Simulation summary

Formula, Symmetry, Case, Method, Remark, Computed largest energy gap near the Fermi level [eV], Computed occupied-unoccupied gap [eV], experimental value
Na2HgBr4, Cmmm, "neutral Br vacancy (5-fold site), 28-atom cell", r2SCAN+D4, -, 1.578, 0.000, -
CdZn5SeTe5, P3m1, "neutral Cu_i, 36 atoms/cell", DFT-r2SCAN, "doubtful: the moment doesn't fit the electron count, so bands are partly filled on this k-mesh", 1.198, 0.000, -
Ga5Al3P3As5, P3m1, "neutral Al-on-P antisite (site 2 of 3), 48-atom cell", DFT-r2SCAN, "doubtful: the moment doesn't fit the electron count, so bands are partly filled on this k-mesh", 0.311, 0.000, -
La2CrO6, C2/c, -, DFT-r2SCAN, -, 2.260, 2.260, "band gap = 2.39 eV (powder, diffuse reflectance absorption edge)"